Simulation summary

When an atomically thin sheet of As4BrClI2Se4 (uniaxial strain ε_xx = +2.25%, x ∥ shortest lattice vector) is calculated with DFT-PBEsol, the a-axis length is 3.904 Å, the unit cell dimension b is 9.689 Å, the average distance from each atom to its closest neighbor is 2.557 Å, the out-of-plane distance between the outermost atoms is 6.962 Å, the shortest center-to-vertex distance in the Se coordination polyhedron is 2.417 Å and the maximum first-shell bond length around selenium is 2.663 Å.
When C4SiSn3 [P-43m, no. 215] (biaxially strained by +0.75% in the (001) plane) is calculated with PET-OMAD-S (machine-learned potential), the mean atomic volume is 14.4 A^3/atom.
We ran PW91 on an atomically thin sheet of Bi3S6Sb and found that its calculated minimum direct band gap is 1.219 eV.
When Li2PbSrH6 [P4/mmm] is calculated with DFT-PBE (remark: doubtful), the directional harmonic mean hole mass ⟨1/m_h*⟩⁻¹ is 0.506 mₑ.
We ran PW91 on pyrochlore AgTaO3 [Fd-3m] and found that its electron band mass is 0.42 mₑ.
We ran GLLB-SC on an atomically thin sheet of SSeZr and found that its directional harmonic mean hole mass ⟨1/m_h*⟩⁻¹ is 0.253 mₑ.
When Ge3Si5Sn4 [Cm, no. 8] (biaxially strained by +2% in the (100) plane) is calculated with DFT-PBEsol, the a-axis length is 9.988 Å, the unit cell dimension b is 4.217 Å, the unit cell dimension c is 16.35 Å, the density ρ is 4.246 g/cm^3, the average distance from each atom to its closest neighbor is 2.490 Å and the shortest center-to-vertex distance in the Ge coordination polyhedron is 2.425 Å.
When wurtzite AlAs [P63mc] (+1% biaxial strain in the (0001) plane) is calculated with DFT-PBE, the static dielectric constant ε_0 is 11.7. In the lab, unstrained AlAs (zincblende, F-43m) shows a static permittivity of 10.1 (298 K).
When N2TaW [Cm, no. 8] is calculated with r²SCAN+rVV10, the DOS near E_F (about ±0.4 eV) is 0.382 states/eV per atom.
When Bi2CaO6Sn [R-3, no. 148] is calculated with PBE+D3(BJ), the electron band mass is 0.54 mₑ.
We ran HSE06@PBE on GeHfO4 [Cmmm] (-2.4% uniaxial strain along [001]) and found that its calculated band gap E_g is 3.29 eV.
When Ba4CoFe8O17 [C2, no. 5] is calculated with PBE+U, the mean atomic volume is 13.8 A^3/atom.
We ran PBE+D3(BJ) on AlAuH4 [Cmmm, no. 65] and found that its E_f is 0.24 eV atom⁻¹.
When Mo3N4Ta [P2/m, no. 10] (uniaxial strain ε = +1.5% along [001]) is calculated with DFT-PBE, the DOS near E_F (about ±0.2 eV) is 0.504 states/eV per atom, the total energy per atom referenced to zero strain is 4.785 meV per atom and the σ (uniaxial, tension positive) is 9.791 GPa.
We ran PET-OMat-S (machine-learned potential) on Ga-I (uniaxial strain ε = -2% along [010]) (remark: without LO-TO splitting) and found that its maximum zone-center phonon frequency (no LO-TO splitting) is 223 cm^-1. When unstrained Ga (Cmce) is measured, the highest zone-centre phonon is 246 cm⁻¹ (Raman scattering).
We ran DFT-r2SCAN on CFNaO3Zn [P-6m2, no. 187] (pressure: 2 GPa) and found that its calculated minimum direct band gap is 2.945 eV.